DFT results

AcCuAs2 in Imm2 by r2SCAN+rVV10 -> volume 22.4 Å³/atom
Li2Zr3N4 in R-3m by r²SCAN -> volume 11.0 Å³/atom
rutile TiO2 in P42/mnm by GGA-PBEsol -> volume 10.3 Å³/atom; vs expt.: volume 10.41 Å³/atom (diffraction)
CsBO2 in P41212 by r2SCAN+rVV10 -> volume 18.1 Å³/atom; vs expt.: CsBO2 (R-3c): volume 18.71 Å³/atom (diffraction)
Cu2BeSnTe4 in I-4 by HSE06+D3 -> volume 25.7 Å³/atom
Mg2Sc2O5 in Cmcm by r²SCAN -> volume 10.4 Å³/atom
NaSi19C18H15 in P1 by r²SCAN -> volume 11.5 Å³/atom
Ag24(AsO4)7(PO4) in R3 by HSE -> volume 14.8 Å³/atom